DFT results

Q: What does WC give for InGaS$_3$ (#161)?
A: The theoretical bandgap is 0.31 eV.
When InGaS3 (P61) is measured, the band gap is 2.73 eV (imaging spectroscopic ellipsometry).

Task: estimate the DFT (PBE) result for the (110) surface of zinc-blende CdO (5.4 Å thick film).
Answer: EA 4.72 eV

Q: What does DFT (PBE) give for NaZnSb (P4/nmm)?
A: The DOS within ~0.2 eV of E$_F$ is 0.110 states/eV per atom.

Task: estimate the DFT (PBE) result for the (100) surface of WGeSi (#107) (4.9 Å thick film).
Answer: DOS within ~0.2 eV of E$_F$ 0.484 states/eV per atom